Calculated properties

Q: What does OFR2 give for TiCo2Si6 [P-3m1]?
A: The density of states N(E) averaged over approximately E$_{F}$ ± 0.2 eV is 0.356 states/eV per atom.

Q: What does HISS give for FeCo$_{3}$Pt [P2$_{1}$/m] (+1.5% biaxial strain in the (001) plane)?
A: The calculated band gap E$_{g}$ is 0.0 eV.

Q: What does optB88-vdW give for CaScSb$_{2}$ [I4/mmm]?
A: The density of states N(E) averaged over approximately E$_{F}$ ± 0.2 eV is 0.796 states/eV per atom.

Task: estimate the HSE06 result for BaZrO3 [R-3].
Answer: volume 16 Å^3/atom
In experiments on BaZrO3 (Pm-3m), the volume is 14.73 Å³/atom (diffraction).